Simulation summary

r2SCAN+D3(BJ) predicts that a (010)-oriented Al3 N1 P1 Sb1 surface (space group Cm) (3.6 Å film) (remark: doubtful: it includes the strain energy of another functional's geometry) has a surface energy γ of 0.61 J/m².
DFT-PBEsol gives B-Nb2O5 (space group C2/c) a calculated VBM–CBM gap of 2.60 eV. As measured, Nb2O5 (phase not stated) has a band gap of 3.4 eV (n-type).
revPBE predicts that a (001)-oriented rock-salt TaC surface (space group Fm-3m) (11.1 Å film) has a vacuum work function of 3.52 eV. In experiments on it, the work function is 4.3 eV ((001) face, experiment quoted from Aizawa).
DFT-HSE06 gives a two-dimensional structure of Sb2 Se2 Te1 (space group R3m) (1 layer) (remark: doubtful) a CBM depth below vacuum of 4.62 eV.
PET-OMAD-S (machine-learned potential) predicts that WCu (space group P4/mmm) has an atomic volume of 13.6 Å3/atom.
r2SCAN+rVV10 gives the neutral point defect V_O in O2 Si1 (space group I4/mcm) (24-atom cell) a calculated largest eigenvalue gap in the neighborhood of the Fermi level of 4.269 eV and a calculated energy of the lowest unoccupied state relative to the highest occupied state of 4.269 eV. When undoped O2 Si1 (amorphous, fused silica) is measured, the band gap is 9.0 eV (298 K).
DFT-r2SCAN gives nickel hafnium titanium oxide (Ni2HfTiO6) (space group R3) a Hill shear modulus of 81.45 GPa, an E_Hill of 213.5 GPa, a largest atomic spin magnetic moment of 1.649 Bohr magnetons, a ΔE_mix vs. R-3 NiTiO3 and R-3 NiHfO3 of 1.711 meV/atom, a ν_VRH of 0.310 and a longitudinal wave velocity of the polycrystalline aggregate of 6.559 km/s.
DFT-PBEsol gives the (11-20) face of indium gallium aluminum phosphide (InGaAlP3) (space group P3m1) (4.0 Å film) an ionisation energy of 5.68 eV.
DFT-PBE predicts that the (11-20) surface of CdZnS2 (space group R3m) (4.0 Å film) has an ionisation energy of 6.09 eV.
PBE+D3(BJ) predicts that the (11-20) face of calcium strontium fluoride (CaSrF4) (space group R-3m) (5.9 Å film) (remark: doubtful) has a calculated VBM–CBM gap of 5.91 eV.
DFT-PBEsol gives zirconium germanide (ZrGe2) (space group P21/m) a calculated VBM–CBM gap of 0.00 eV. When ZrGe2 (oC12 (ZrSi2), Cmcm) is measured, the band gap is 0 eV (a metal, no gap).
DFT-PBEsol predicts that the point defect Cl_Se in manganese selenide (MnSe) (space group R-3m) (1 in 14) (remark: doubtful) has a net magnetic moment of the simulation cell (spin only) of 0.000 Bohr magnetons and a largest atomic spin magnetic moment of 3.946 Bohr magnetons.